First-principles data

r2SCAN predicts that rock-salt zirconium nitride ([001] axis strained uniaxially by -2.4%) has a resistivity from phonons at 300 K (in the basal plane) of 15.29 μΩ cm, a resistivity from phonons at 300 K (along c) of 11.30 μΩ cm, an electron-phonon coupling constant λ of 0.837 and an electrons' mean free path at 300 K of 5.001 nm. When unstrained ZrN (Fm-3m) is measured, the electron–phonon coupling constant is 0.627 (by McMillan's formula from the critical temperature). When unstrained ZrN (cubic (A1), Fm-3m) is measured, the resistivity is 13.6 μΩ cm. When unstrained ZrN (cubic, Fm-3m) is measured, the resistivity is 21.1 μΩ cm.